Ba2TiSnO6 (P4/mmm); DFT (PBEsol); atomic volume: 13.3 Å3/atom
LiAgF2 (Cm); AM05; computed E_g^dir: 1.178 eV
Ba3In2O5Cl2 (I4/mmm); DFT (PBEsol); atomic volume: 18.5 Å3/atom [lab value: volume = 18.64 Å³/atom (diffraction)]
InB3N4 (Imm2), external pressure of 3 GPa; rev-vdW-DF2 (remark: doubtful); unit cell dimension b: 11.70 Å
NaNbO3 (Amm2); DFT (PBEsol) (remark: without LO-TO splitting); highest-frequency Γ mode without LO–TO splitting: 627 1/cm
BiSb3Se3Te3 (R3m); rev-vdW-DF2 (remark: doubtful: the gap is so narrow that the bands may be inverted); directionally averaged hole effective mass (harmonic mean): 0.278 m_0
AlCl3 (aluminum trichloride), sheet, ε_biax = +2% in plane; r2SCAN meta-GGA; directionally averaged hole effective mass (harmonic mean): 2.123 m_0; energy difference ΔE with respect to the unstrained lattice: 4.765 meV per atom; mean in-plane stress (σ_xx + σ_yy)/2 (negative in compression): 1.118 N/m
MgZn3O4 (Cm), -0.5% uniaxial strain along [001]; HSE06@PBE; computed E_g^dir: 3.122 eV [lab value: MgZn3O4 (alloy, P63mc): band gap = 3.83 eV (film, optical absorption)]
CoAl3 (P4/mmm), +2.4% biaxial strain in the (001) plane; r2SCAN meta-GGA; (001) out-of-plane strain: -2.805 %
YGaN2 (P-4m2), in the unit cell of InGaN2; DFT-LDA; wavenumber of the lowest-lying optical phonon at the Brillouin zone centre (negative if imaginary): 149.2 1/cm
AlIn3O6 (R3); DFT (PBE); electron effective mass: 0.20 m_0
TiMo (C2/m); DFT (PBEsol); ΔE_f: 0.08 eV atom⁻¹